Simulation summary

[rev-vdW-DF2] Ga2BN2Sb (space group P3m1): electronic density of states near the Fermi level (within about 0.2 eV) = 0.148 states/eV per atom
[DFT-PBE] Fe4ZrY (space group F-43m, #216): electronic density of states near the Fermi level (within about 0.2 eV) = 0.728 states/eV per atom, near-E_F spin polarization = 14.66 %, maximum site-projected spin moment = 1.833 μB
[DFT-PBEsol] GaLu2P3 (space group P-6m2, #187) (remark: doubtful): electronic density of states near the Fermi level (within about 0.2 eV) = 0.243 states/eV per atom
[DFT-PBE] L12 FeNi3: electronic density of states near the Fermi level (within about 0.2 eV) = 0.725 states/eV per atom, near-E_F spin polarization = -59.09 %, maximum site-projected spin moment = 2.855 μB [experiment: ordered moment = 2.97 μB (for Fe, neutron diffraction)]
[DFT-PBE] NiPd4PtSi3 (space group Pm, #6): electronic density of states near the Fermi level (within about 0.2 eV) = 0.244 states/eV per atom
[DFT-PBEsol] Mn (space group Im-3m), at 6 GPa: electronic density of states near the Fermi level (within about 0.2 eV) = 1.963 states/eV per atom, near-E_F spin polarization = 32.19 %
[r2SCAN+rVV10] VMoS4 (space group P-6m2, #187): electronic density of states near the Fermi level (within about 0.2 eV) = 0.120 states/eV per atom, near-E_F spin polarization = -51.55 %, maximum site-projected spin moment = 0.999 μB
[r2SCAN+D3(BJ)] WAs2 (space group I4/mmm, #139): electronic density of states near the Fermi level (within about 0.2 eV) = 0.679 states/eV per atom, mean Fermi speed = 5.292 10⁵ m/s
[DFT-PBEsol] Re7Mo3 (space group P3m1, #156), pressurized to 2.5 GPa: electronic density of states near the Fermi level (within about 0.2 eV) = 0.978 states/eV per atom
[SCAN] Cd3B2Ge3C2 (space group P-6m2, #187): electronic density of states near the Fermi level (within about 0.2 eV) = 0.321 states/eV per atom
[PBE+D3(BJ)] TiSeTe (space group P-3m1, #164): electronic density of states near the Fermi level (within about 0.2 eV) = 0.477 states/eV per atom
[DFT-PBEsol] breithauptite (NiSb), (0001) plane strained biaxially by +1%: electronic density of states near the Fermi level (within about 0.2 eV) = 0.542 states/eV per atom, mean Fermi speed = 5.839 10⁵ m/s, energy difference ΔE with respect to the unstrained lattice = 2.203 meV atom⁻¹, average in-plane stress (σ_xx + σ_yy)/2 (tensile > 0) = 2.027 GPa
[DFT-PBE] NiPd2PtSi4 (space group Pm, #6), uniaxial [010] strain of +0.75%: electronic density of states near the Fermi level (within about 0.2 eV) = 0.296 states/eV per atom, energy difference ΔE with respect to the unstrained lattice = 0.194 meV atom⁻¹, σ_uniaxial (tensile > 0) = 0.682 GPa
[RPBE] Cu3AgTi4 (space group Amm2, #38), (001) plane strained biaxially by +2%: electronic density of states near the Fermi level (within about 0.2 eV) = 0.599 states/eV per atom
[DFT-PBE] NbHfC2 (space group P-6m2, #187): electronic density of states near the Fermi level (within about 0.2 eV) = 0.690 states/eV per atom, mean Fermi speed = 2.991 10⁵ m/s
[DFT-PBE] TiTaN2 (space group P3m1), +0.8% biaxial strain in the (0001) plane: electronic density of states near the Fermi level (within about 0.2 eV) = 0.698 states/eV per atom, mean Fermi speed = 2.778 10⁵ m/s
[LAK] Ni4GeSn (space group P-6m2, #187), pressurized to 7.5 GPa: electronic density of states near the Fermi level (within about 0.2 eV) = 0.591 states/eV per atom
[DFT-PBEsol] GaSb (space group P4/mmm): electronic density of states near the Fermi level (within about 0.2 eV) = 0.475 states/eV per atom, mean Fermi speed = 10.18 10⁵ m/s
[DFT-PBEsol] Hf4N3 (space group I4/mmm): electronic density of states near the Fermi level (within about 0.2 eV) = 0.426 states/eV per atom
[DFT-PBEsol] Mn2Pd3Ag3 (space group I4mm), +1.5% uniaxial strain along [001]: electronic density of states near the Fermi level (within about 0.2 eV) = 0.348 states/eV per atom, near-E_F spin polarization = -7.29 %, maximum site-projected spin moment = 3.982 μB
[DFT-PBEsol] MnVZrSc (space group Pmmm, #47), [100], [010] shear strain component = +4.5% (remark: not the ground state): electronic density of states near the Fermi level (within about 0.2 eV) = 1.388 states/eV per atom, mean Fermi speed = 2.353 10⁵ m/s, near-E_F spin polarization = -31.87 %, maximum site-projected spin moment = 1.726 μB, energy difference ΔE with respect to the unstrained lattice = 3.908 meV atom⁻¹, τ = 1.759 GPa
[DFT-PBE] LaYFe2O6 (space group P4/mmm): electronic density of states near the Fermi level (within about 0.2 eV) = 0.504 states/eV per atom, near-E_F spin polarization = -64.66 %, maximum site-projected spin moment = 2.570 μB
[DFT-r2SCAN] L10 PdFe (space group P4/mmm, #123), pressurized to 1.5 GPa: electronic density of states near the Fermi level (within about 0.2 eV) = 0.575 states/eV per atom, mean Fermi speed = 5.610 10⁵ m/s, near-E_F spin polarization = -56.26 %, maximum site-projected spin moment = 3.155 μB [experiment: PdFe (P4/mmm) at ambient pressure: ordered moment = 3.01 μB (for Fe, extrapolated from room temperature to 0 K, by neutron diffraction)]
[PBE+D3(BJ)] ReNbS2Te2 (space group P-6m2, #187), pressurized to 2 GPa: electronic density of states near the Fermi level (within about 0.2 eV) = 0.992 states/eV per atom